Simulation summary

Calculations on Ni4Al2BiSb in Pm with PET-OMat-S (machine-learned potential) yield a bulk elastic modulus of 115 GPa.
Calculations on hexagonal TiSiC2 in P63mc with DFT-LDA yield a volume per atom of 11.4 Å^3/atom.
With SevenNet-0 (machine-learned potential), we obtain for tetragonal ordered BaTi0.5Zr0.5O3 in P4/mmm a formation enthalpy of -3.18 eV per atom.
Experiment gives MoB2 (P6/mmm) a bulk modulus of 317 GPa (powder, synchrotron XRD in a diamond anvil cell to 32.1 GPa). Calculations on α-molybdenum diboride with DFT (PBEsol) yield a bulk elastic modulus of 321 GPa.
With rev-vdW-DF2, we obtain for rhombohedral Si3C2 in R3m a D_calc of 3.011 g/cm³, an average distance from each atom to its closest neighbor of 1.926 Å, a unit-cell parameter a of 3.128 Å, a unit cell dimension c of 42.28 Å and a mean radius of the first coordination shell around the silicon site of 1.960 Å.
Measurements on AlMg (phase not stated) find a band gap of 0 eV (metallic, no gap). Calculations on rhombohedral AlMg in R-3m with DFT-LDA yield a calculated bandgap energy of 0.00 eV.
With MACE-MPA-0 (machine-learned potential), we obtain for tetragonal Ta2SrLi2O7 in I4/mmm a formation enthalpy of -2.96 eV per atom.
Calculations on trigonal ordered Sn0.25Si0.75C in P3m1 (+3% biaxial strain in the (0001) plane) with DFT (PBE) yield a total energy per atom referenced to zero strain of 28.98 meV/atom and an average in-plane normal stress (+ tensile, − compressive) of 12.25 GPa.